Computed values

[r2SCAN+U+rVV10] TlMnO(OH)3 [P-1]: atomic volume = 11.1 Å³/atom
[PBE] CrS2 (chromium disulfide) [Pa-3]: atomic volume = 15.7 Å³/atom
[HSE06+D3] claudetite II (arsenic trioxide) [P21/c]: atomic volume = 15.9 Å³/atom [experiment: volume = 16.25 Å³/atom (100 K, diffraction)]
[r2SCAN+rVV10] CsPaSe3 [R-3m]: atomic volume = 35.7 Å³/atom
[r²SCAN] Cs2CuF6 [I4/mmm]: atomic volume = 19.8 Å³/atom [experiment: Cs2CuF6 (Fm-3m): volume = 19.41 Å³/atom (diffraction)]
[r²SCAN] MgVO3 [R3c]: atomic volume = 9.8 Å³/atom [experiment: MgVO3 (Cmmm): volume = 13.88 Å³/atom (diffraction)]
[r2SCAN+U] Cs5Co2F12 [Cmmm]: atomic volume = 19.9 Å³/atom
[r2SCAN+rVV10] SnIrS [Pca21]: atomic volume = 18.6 Å³/atom
[r2SCAN+rVV10] CaMgAsH [P4/nmm]: atomic volume = 18.1 Å³/atom
[r²SCAN] Ni11Fe4S16 [P3m1]: atomic volume = 14.6 Å³/atom
[r²SCAN] TaW [Fd-3m]: atomic volume = 16.8 Å³/atom
[r²SCAN] BiOsSe [P21/c]: atomic volume = 21.4 Å³/atom